DFT results

Formula  Symmetry  Case  Method  Remark  Result  observed
orthorhombic CoZnTi4N2  Amm2  +2.4% biaxial (010) strain at constant perpendicular cell length  PET-OMat-S (machine-learned potential)  without LO-TO splitting  highest Γ-point phonon frequency 583 cm^-1  -
BaSrTi2N4  I-4  -  PET-OMat-S (machine-learned potential)  -  average volume per atom 16.8 Å^3/atom  -
tetragonal LaPbS2F  P4/nmm  -  vdW-DF-cx  -  average volume per atom 23.6 Å^3/atom  -
CaAl2S4  R-3m  -  GW (G0W0@r2SCAN)  -  theoretical energy band gap 3.53 eV  CaAl2S4 (Fddd): band gap = 4.83 eV (single crystal, 13 K, optical absorption)